Calculated properties

compound, space group, functional, theoretical E_gap [eV], measured
Au3 Na1 S2, "R-3m, no. 166", r2SCAN+rVV10, 2.79, -
Tl2TeS2, Pnnm, DFT (PBE), 0.42, -
Ac1 Na1 S2, "P6₃/mmc, no. 194", HSEsol, 3.30, -
KPdRhF6, Pmmm, hybrid DFT (HSE06), 1.99, -
Cu2 Sr1 Te4 Th1, "C2/m, no. 12", HSEsol, 1.03, -
Hf1 Pd1 S3, "C2/m, no. 12", hybrid DFT (HSE06), 0.00, -
I1 Ir1 Se1, "Pnma, no. 62", hybrid DFT (HSE06), 1.34, -
Mg3BN3, P63/mmc, r2SCANh, 2.51, -
Bi1 Cs1 F6, "R-3, no. 148", hybrid DFT (HSE06), 5.69, -
2H-BaMnO₃, "P6₃/mmc, no. 194", r2SCAN+U+rVV10, 2.75, -
Ge2 Sb1 Te2, "R-3m, no. 166", hybrid DFT (HSE06), 0.00, -
Cs2 In3 Sb3 Te1, "Cm, no. 8", hybrid DFT (HSE06), 1.22, -
Cl6 Cs2 Li1 Rh1, "P-3m1, no. 164", hybrid DFT (HSE06), 3.43, -
AgVF7, P21/m, r2SCAN+U, 0.00, -
Mg3 O8 P2, "R-3m, no. 166", DFT (r2SCAN), 5.79, -
Ra2AcSbO6, R3, r2SCANh, 4.31, -
Ba1 Hf1 La1 O6 Sc1, "R3, no. 146", hybrid DFT (HSE06), 5.82, -
Br3 Ga1 Si1, "P2₁/m, no. 11", hybrid DFT (HSE06), 1.55, -
K2AlH5, P4/mmm, hybrid DFT (HSE06), 3.28, -
Br2 Ca5 S4, "P-3m1, no. 164", r2SCAN+rVV10, 3.03, -
Cu1 O4 Se1, "P2₁/m, no. 11", hybrid DFT (HSE06), 3.75, -
Au5 Sb3 Y4, "Amm2, no. 38", DFT (PBE), 0.00, -
Ga1 H1 O2, "Cm, no. 8", an optimally tuned hybrid with spin-orbit coupling, 6.25, "Ga1 H1 O2 (α, Pnma): optical gap 5.27 eV (direct allowed transition, sol-gel dip-coated film on quartz, UV-VIS absorption)"
CsCl-type RbI, Pm-3m, hybrid DFT (HSE06), 4.56, "RbI (rocksalt, Fm-3m): band gap 6.1 eV"